| crystal | space group | system | functional | work function φ [eV] | measured |
|---|---|---|---|---|---|
| Y<sub>2</sub>C electride | - | (10-14) facet | r2SCAN+rVV10 | 2.84 | Y2C (R-3m): work function 2.9 eV (polycrystal, photoelectron spectroscopy) |
| Pt₂CuB (010) surface | Cmcm | - | DFT-r2SCAN | 5.76 | - |
| orthorhombic CoAl<sub>6</sub> | No. 63 | (110) facet, without spin polarization | DFT-r2SCAN | 4.38 | - |
| tetragonal Ti<sub>4</sub>N<sub>5</sub> | No. 87 | (001) facet | DFT-r2SCAN | 3.85 | - |
| trigonal Sc<sub>2</sub>Co<sub>3</sub>Ga | No. 164 | (11-20) facet | DFT-r2SCAN | 4.00 | - |
| hexagonal Hf<sub>3</sub>Ta<sub>2</sub>Si<sub>3</sub>B | No. 193 | (21-30) facet | DFT-r2SCAN | 4.45 | - |
| gamma2-AuZn<sub>3</sub> | - | (110) facet | DFT-r2SCAN | 4.53 | - |
| tetragonal Cr<sub>2</sub>Si | No. 140 | (310) facet | DFT-r2SCAN | 3.98 | - |
| tetragonal AcCoSi<sub>3</sub> | No. 107 | (100) facet, without spin polarization | DFT-r2SCAN | 3.63 | - |
| rhombohedral Mg<sub>2</sub>Cu<sub>3</sub>Ga | No. 166 | (11-20) facet | DFT-r2SCAN | 4.11 | - |
| rhombohedral LiScRh<sub>4</sub>Ga<sub>2</sub> | No. 166 | (10-11) facet | DFT-r2SCAN | 3.78 | - |
| tetragonal TiHgGa<sub>2</sub> | No. 123 | (212) facet | DFT-r2SCAN | 4.30 | - |
| Li9RhPt6Al20 | C2/m | (42-3) surface | r2SCAN+rVV10 | 3.77 | - |
| tetragonal Ta<sub>4</sub>Re<sub>4</sub>C | No. 123 | (111) facet | DFT-r2SCAN | 4.53 | - |
| tetragonal Pt<sub>8</sub>Al | No. 139 | (211) facet | DFT-r2SCAN | 5.14 | - |
| monoclinic Fe<sub>2</sub>Pt<sub>3</sub>Al | No. 11 | (121) facet | DFT-r2SCAN | 4.85 | - |
| orthorhombic Ru<sub>2</sub>PtGa<sub>3</sub> | No. 65 | (151) facet | DFT-r2SCAN | 4.75 | - |
| orthorhombic Mo<sub>3</sub>NiPt<sub>2</sub> | No. 65 | (010) facet | DFT-r2SCAN | 4.55 | - |
| Mg3NiGa3 | C2/m | (113) surface, no spin | DFT-r2SCAN | 4.01 | - |
| Sb4Te7 | R-3m | (0001) surface | r2SCAN+D4 | 5.25 | - |
| ScMnCo | Imma | (031) surface | DFT-r2SCAN | 3.38 | - |
| orthorhombic FeNiSn | No. 63 | (001) facet | DFT-r2SCAN | 4.08 | - |
| tetragonal Nb<sub>3</sub>Au<sub>2</sub> | No. 139 | (110) facet | r2SCAN+rVV10 | 4.76 | - |
| tetragonal LiRh<sub>4</sub>In<sub>5</sub> | No. 83 | (121) facet | r2SCAN+rVV10 | 4.51 | - |